First-principles data

1. CdZnSe2 (P3m1, #156), in the unit cell of CdZnS2: HSE06@PBE calculated VBM–CBM gap 1.91 eV [measured: unstrained CdZnSe2 (alloy, F-43m): band gap = 2.1 eV (experimental value quoted from Adachi's 2009 compilation)]
2. GaBPAs (P3m1, #156): DFT (PBEsol) DOS within ~0.2 eV of EF 0.115 states/eV per atom
3. InGaP2 (P3m1, #156), +1.2% isotropic strain within the (0001) plane: PET-MAD-S 1.6 (machine-learned potential) mean atomic volume 23.4 Å^3/atom
4. TiVO4, nanosheet, +1.5% in-plane uniaxial strain perpendicular to the shortest lattice vector: DFT (PBE) calculated VBM–CBM gap 0.00 eV
5. Ga2AlBAs4 (Pmm2): DFT-LDA (remark: doubtful) conduction-band effective mass 0.18 m₀
6. CdZnS2 (P3m1): DFT (PBEsol) volumetric mass density 4.581 g/cm³, avg. NN distance rNN 2.373 Å, cell parameter a 3.937 Å, lattice constant c 6.532 Å, mean distance d_avg of the 4 nearest atoms from the S site 2.427 Å
7. GeTi3C3Sn (Pmmm, #47): DFT (PBEsol) ΔEf 0.12 eV/atom
8. Pd2SbHg (Fm-3m, #225): DFT-LDA (remark: doubtful) mean magnitude of the group velocity on the Fermi surface 7.799 10⁵ m/s